DFT results

1. trigonal Y2LuScO6 [P3m1, trigonal], P3m1 order with 20% unlike pairs: SevenNet-l3i5 (machine-learned potential) average volume per atom 13.0 Å³ per atom
2. Ta2MoRu3Si3 [Amm2]: PBEsol E_form -0.59 eV atom⁻¹
3. rhombohedral Zr3CN [R3c, rhombohedral]: PBEsol density of states within about 0.2 eV of the Fermi energy 0.741 states/eV per atom
4. orthorhombic Pb3SnS2Se2 [Pmmm, orthorhombic], -1% uniaxial strain along [100]: revPBE average volume per atom 28.8 Å³ per atom
5. RuNiBi2 [P-3m1]: PBEsol density of states within about 0.2 eV of the Fermi energy 0.723 states/eV per atom
6. hexagonal LiFe6In3Sb3 [P-6m2, hexagonal]: PBEsol average volume per atom 16.2 Å³ per atom
7. tetragonal Cr2Tl [I4/mmm, tetragonal], -1.5% biaxial strain in the (001) plane: PET-MAD-S 1.6 (machine-learned potential) average volume per atom 15.5 Å³ per atom
8. orthorhombic tantalum pentoxide (Ta2O5) [Pmmn, orthorhombic], -1.5% uniaxial strain along [010]: PET-OMAD-S (machine-learned potential) (remark: doubtful) strain energy per atom 2.407 meV atom⁻¹, uniaxial stress (tension positive) -3.626 GPa
9. Pb4C3Ge [P-4m2], -1% biaxial strain in the (001) plane: SevenNet-0 (machine-learned potential) (remark: doubtful: it relaxed to a cell whose proportions differ from the given one's by over 8%) average volume per atom 22.3 Å³ per atom
10. SrLaCuO4 [Cmmm]: LDA+U density of states within about 0.4 eV of the Fermi energy 0.274 states/eV per atom
11. orthorhombic ordered Zr0.5Ti0.5Si [Pmn21, orthorhombic], +1.6% biaxial strain in the (010) plane, other dimensions held: PBE density of states within about 0.2 eV of the Fermi energy 0.312 states/eV per atom, strain energy per atom 8.463 meV atom⁻¹, average of the two in-plane principal stresses (tension taken as positive) 5.153 GPa
12. rhombohedral K2NaV3F12 [R-3m, rhombohedral]: PBE+U highest spin moment of any atom 1.900 μ_B
13. rutile zinc fluoride [P42/mnm, tetragonal]: LDA average volume per atom 11.2 Å³ per atom [lab value: volume = 11.56 Å³/atom (293 K, diffraction)]
14. inverse perovskite Ca3PbO, at 1 GPa: rSCAN (remark: doubtful: so small a gap may close between the k-points) computed band gap 0.06 eV
15. tetragonal NaCuS [P4/nmm, tetragonal], on the lattice of NaCuSe: PET-OMat-S (machine-learned potential) single-crystal elastic constant C44 21.17 GPa, Hill-averaged Poisson ratio 0.221, polycrystalline longitudinal elastic wave velocity v_l 3.231 km/s, polycrystalline transverse sound velocity 1.933 km/s, Θ_D (elastic) 238.0 K
16. Ba2BiNbO6 [P4/mmm]: SevenNet-l3i5 (machine-learned potential) incompressibility 106 GPa
17. monoclinic ordered Ga0.875Al0.125As [Cm, monoclinic], -1% biaxial strain in the (100) plane: PBE average volume per atom 23.6 Å³ per atom
18. monoclinic magnesium metasilicate (MgSiO3) [C2/m, monoclinic]: revPBE+D3(BJ) electron band mass 0.43 m0
19. monoclinic Nb2Re2Se7Te [Pm, monoclinic], +1.5% biaxial strain in the (001) plane: optB88-vdW computed band gap 0.00 eV
20. trigonal MgNi2O3 [P-3m1, trigonal]: PET-OMat-S (machine-learned potential) Voigt–Reuss–Hill shear modulus 100.8 GPa, VRH Young's modulus 253.3 GPa, single-crystal elastic constant C11 309.0 GPa, single-crystal elastic constant C12 108.8 GPa, single-crystal elastic constant C13 106.2 GPa, single-crystal elastic constant C33 297.4 GPa
21. monoclinic MgCdZn2S4 [Pm, monoclinic]: MACE-MPA-0+D3(BJ) (machine-learned potential) Voigt–Reuss–Hill shear modulus 23.00 GPa, VRH Young's modulus 62.08 GPa
22. tetragonal Sr2RuNbO6 [I4/m, tetragonal], -1.6% biaxial strain in the (001) plane: PBEsol out-of-plane strain ε_⊥ for the (001) orientation 1.181 %
23. monoclinic CuGaSSe [Cc, monoclinic], +1.5% biaxial strain in the (001) plane, other dimensions held: PBE computed E_g (direct) 0.217 eV [lab value: unstrained CuGaSSe (I-42d): band gap = 2.08 eV (experimental value quoted from Samanta)]
24. orthorhombic CdMgSSe [Pmm2, orthorhombic]: r2SCAN softest optical mode frequency at q = 0 (negative if unstable) 66.85 cm^-1, direction-averaged optical dielectric constant 4.857, long-wavelength refractive index n_∞ averaged over polarisation directions 2.204